Computed values

thorium nitride fluoride (space group R3̄m) was studied in r2SCAN meta-GGA, where its density equals 9.34 g/cm³, its energy above competing phases equals -121 meV/atom and its cohesive energy equals 7.00 eV/atom.
Within r2SCAN meta-GGA, Ti₅N₄ (space group I4/mmm) is found to have a volume of 10.4 Å³/atom.
Al₄₈N₄₈ containing sulfur as an impurity was studied in VASP (PBEsol, Makov-Payne), where its (+/−) depth equals -0.166 eV and its correlation energy U equals 0.449 eV.
Within a fit to the RPA's screening (on r2SCAN's bands), potassium trichlorostannate (space group Pnma) is found to have an inverse range of the screening of 1.22 Å⁻¹.
rock salt vanadium carbide (space group Fm3̄m) was studied in r2SCAN+rVV10, where its energy of formation equals -0.56 eV/atom. Experimentally, it has a formation enthalpy of -101.78 kJ/mol (298 K).
HS–Si(O)–Si–F dimers at +0.5% strain was studied in DFT (PBE), where its strain and crowding energy equals 0.99 eV per dimer and its ionisation energy equals 5.28 eV.
the WC gate on 2.4 nm HfO₂ with a 0.7 nm SiO₂ interfacial layer and 3 N in the oxygen plane was studied in our DFT code (LDA), where its threshold voltage equals 0.141 V, its channel charge equals 7.81 10¹²/cm², its effective work function equals 4.35 eV and its work of separation equals 7.36 J/m².
Within r2SCAN meta-GGA, In2O3: In2O3 with 3 O and 1 H added, in charge state −1, structure f15e6e is found to have an energy from the start of -0.23 eV.
The (110) facet of ThAuPb (space group F4̄3m) was studied in r2SCAN meta-GGA, where its work function equals 3.89 eV.
Within r2SCAN+rVV10, CsIr₂Si₂ (space group I4/mmm) is found to have an energy of formation of -0.47 eV/atom.
Cl on strained Ge(111) (ε = +0.5%) was studied in VASP (PBE), where its grafting energy equals -0.444 eV per site.
Within r2SCAN meta-GGA, Pr3Au6Sn5 (space group Pmmn) is found to have a density of 11.19 g/cm³, an energy above competing phases of -10 meV/atom and a states at Fermi level of 0.35 per eV per atom.
Zr₅CuSb₃ (space group P6₃/mcm) was studied in r2SCAN meta-GGA, where its net moment equals 0.00 μB/atom.
Within HSE (33% exact exchange) with charged-cell correction, (Mg, Si)-codoped Ga₂O₃ (10^19.8 and 10^19.6 cm⁻³, respectively) grown at 1300 °C with anion share 1 under a hydrogen partial pressure of 10^−0.5 bar and post-annealed at 800 °C (remark: hydrogen from H2 or its compound with the anion, whichever gives it the lower chemical potential) is found to have an acceptor level of 1.25 eV.
Within HSE06 defect energies with mass action, Ta-doped WS₂ (10^20.54 cm⁻³) grown at 1100 °C with an anion share of 0.6 (remark: an upper limit) is found to have a log10 of the compensating charge per cm³ of 12.
Within r2SCAN+rVV10, bismuth chloride (space group Fddd) is found to have a volume of 31.6 Å³/atom. In the lab, BiCl3 (Pna21) shows a volume of 27.58 Å³/atom (diffraction).
Within DFT (PBE), the (010) facet of SrAgSn (space group Pnma) is found to have a surface energy of 0.63 J/m2.
Within DFT (PBE), the (111) surface of Ba3Ta5N10 (space group Cm) is found to have a surface energy of 0.90 J/m2.
Na₂ScBr₄F (space group I4/m) was studied in r2SCAN+rVV10, where its energy of formation equals -2.22 eV/atom.
Within ΔSCF r2SCAN, NV⁻ in 3C-SiC with cap Ge and back C at (−2, −2, +1.6)% strain is found to have a zero-phonon line of 1.141 eV.
Within DFT (PBE), the (101̄0) facet of Y₅CuPb₃ (space group P6₃/mcm) is found to have a surface energy of 0.88 J/m2.
half-Heusler yttrium platinum antimonide was studied in HSE06 hybrid DFT, where its theoretical band gap equals 0.79 eV. Experiment gives it a band gap of 0.16 eV (high-temperature resistivity).
Within r2SCAN+rVV10, GeTe₃ (space group C2/m) is found to have a density of 6.52 g/cm³, an energy above competing phases of 71 meV/atom, a cohesive energy of 2.84 eV/atom and a states at Fermi level of 0.44 per eV per atom.
Within VASP (PBE, rigid bands), CN|Si1Ge2Si1|H at +0.5% strain with 4×10¹² electrons per cm² is found to have a gate voltage of -2.70 V and a capacitance-equivalent thickness of 1.95 nm.
Li₃O(OH) (space group Ima2) was studied in HSE06 hybrid DFT, where its theoretical band gap equals 5.46 eV.
Ni₃Al₂Si (space group Cmcm) was studied in r2SCAN meta-GGA, where its theoretical band gap equals 0.00 eV.
Li₂AuSn (space group F4̄3m) was studied in DFT (PBE), where its net moment equals 0.00 μB/atom.
Within r2SCAN+rVV10, the (011) facet of thallium lead iodide (space group Cmcm) is found to have an ionization energy of 6.28 eV.
Within rev-vdW-DF2, tin dioxide (space group P3̄m1) is found to have a density of 6.10 g/cm³ and an energy above competing phases of 196 meV/atom. As measured, SnO2 (phase not stated) has a density of 6950 kg/m³ (tetragonal).
Within VASP (PBEsol with hybrid band edges), a 4H-SiC crystal grown in hydrogen (10^−1 bar, 2000 °C, anion share 0.5) with Al incorporated at 10^20.4 cm⁻³ and then heat-treated at 1200 °C (remark: hydrogen from H2 or its compound with the anion, whichever gives it the lower chemical potential; in holes, at the solubility limit) is found to have a log10 of the doping limit per cm³ of 17.29.
Within DFT (PBEsol), the AlGa₃P₄/SiGe heterostructure with a cation-first interface and −2% strain in SiGe is found to have a size of the barrier's strain of 0.0476 %.
strontium hydride chloride (space group P4/nmm) was studied in r2SCAN meta-GGA, where its net moment equals 0.00 μB/atom.